Calculated properties

Formula; Symmetry; Case; Functional; Remark; Result; experiment
VLi2O2; #12; -; rSCAN; -; net spin moment 0.0 μ_B/atom; -
Hf3ZrSe8; C2/m; -; LDA; -; "unit-cell edge length a 13.12 angstrom; lattice parameter b 7.399 angstrom; c 5.831 angstrom; density 7.386 g/cm3; average nearest-neighbour interatomic distance 2.597 angstrom; cell angle beta (conventional cell) 90.00 degrees"; -
WSnO5; #107; -; r2SCAN+D3(BJ); -; electron band mass 1.28 m_0; -
β-K2CO3; #15; uniaxial strain ε = +0.5% along [010]; GGA-PBE; doubtful; hole effective mass (harmonic mean over directions) 4.459 m_0; -
GaAlCdS4; #82; -; HSEsol; -; calculated minimum vertical band gap 3.474 eV; -
Ge2InSbTe5; #8; -; GGA-PBE; doubtful: the gap is so narrow that the bands may be inverted; electron band mass 0.28 m_0; -
zinc-blende BaS; -; -; PBE+D3(BJ); doubtful: it includes the strain energy of another functional's geometry; relative energy (rocksalt phase = 0) 311.3 meV/atom; -
Al2BiSe4; P4/nnc; -; r²SCAN; -; "density 4.914 g/cm3; average nearest-neighbour interatomic distance 2.484 angstrom; unit-cell edge length a 7.914 angstrom; c 12.49 angstrom; avg. NN distance at the Al site (4 neighbors) 2.404 angstrom"; -
ReO3-type WO3; -; +1.6% (110) biaxial strain, out-of-plane dimension fixed; WC; -; lowest zone-center optical phonon frequency (negative if imaginary) -320.5 cm⁻¹; -
AlN; Fm-3m; +2.4% shear strain between [001] and [110]; HSE06@PBE; -; calculated minimum vertical band gap 6.933 eV; AlN (F-43m): smallest direct gap 5.93 eV (film, spectroscopic ellipsometry)
Ti2LaLiO6; #121; -; RPBE; doubtful; electron band mass 0.74 m_0; -
NiScP; #62; -; GGA-PBE; -; E_form -1.2 eV atom⁻¹; -
tetragonal WSi2; #139; -; SevenNet-l3i5 (machine-learned potential); -; lowest zone-center optical phonon frequency (negative if imaginary) 231.4 cm⁻¹; -
VNb2ScB4; #1; -; GGA-PBE; -; "density 6.002 g/cm3; average nearest-neighbour interatomic distance 2.092 angstrom"; -
PbSiGe2; #115; -; GGA-PBEsol; -; lowest zone-center optical phonon frequency (negative if imaginary) 49.81 cm⁻¹; -
MnPO3; -; free-standing 2D crystal; GGA-PBE; "not the ground state; doubtful"; largest atomic spin magnetic moment 4.242 μB; -
ZrHf2C3; #10; -; MACE-MPA-0 (machine-learned potential); -; volume 13 Å³ per atom; -
In3AlO6; R3; -; WC; -; calculated electronic band gap 1.5 eV; -
ordered Mg0.75Zn0.25O; #12; -; GGA-PBEsol; -; bulk modulus 167 GPa; -
NbTaCN; #174; -; GGA-PBE; -; volume 12 Å³ per atom; -
CeCs3F6; #225; -; GGA-PBE; -; largest atomic spin magnetic moment 0.917 μB; -
ScFeO3; #155; -; r²SCAN; -; volume 11 Å³ per atom; -
VBiAs2Cl2; #6; -; PBE+D3(BJ); -; net spin moment 0.3 μ_B/atom; -
ordered Cd0.5Zn0.5S; #115; -; r²SCAN; -; lowest zone-center optical phonon frequency (negative if imaginary) 71.30 cm⁻¹; -
SnTi2TaSe8; #10; strained +3.38% in shear between [100] and [010]; SCAN; -; density of states within about 0.4 eV of the Fermi energy 0.301 states/eV per atom; -
B2NP; #156; -; GGA-PBE; -; E_form -0.2 eV atom⁻¹; -
ordered Ge0.25Si0.75C; #25; -; PBE0; -; calculated electronic band gap 3.1 eV; -
ordered Sn0.2Ge0.1Si0.7; #44; -; PET-OMat-S (machine-learned potential); -; volume 23 Å³ per atom; -
CdCuS2; #115; at 6 gigapascals; RPBE; -; volume 21 Å³ per atom; -
2H-GaAs; -; +1% (10-10) biaxial strain; Tersoff (force field); without LO-TO splitting; highest Γ-point phonon frequency 344 cm⁻¹; GaAs (P63mc): highest zone-centre phonon 267 cm⁻¹ (nanostructure, Raman scattering at room temperature)
theta-TaN; #187; -3% (0001) biaxial strain; GGA-PBEsol; without LO-TO splitting; highest Γ-point phonon frequency 591 cm⁻¹; -
Pb2HfTiO6; Pmm2; -1% biaxial strain in the (100) plane; GGA-PBEsol; -; volume 13 Å³ per atom; -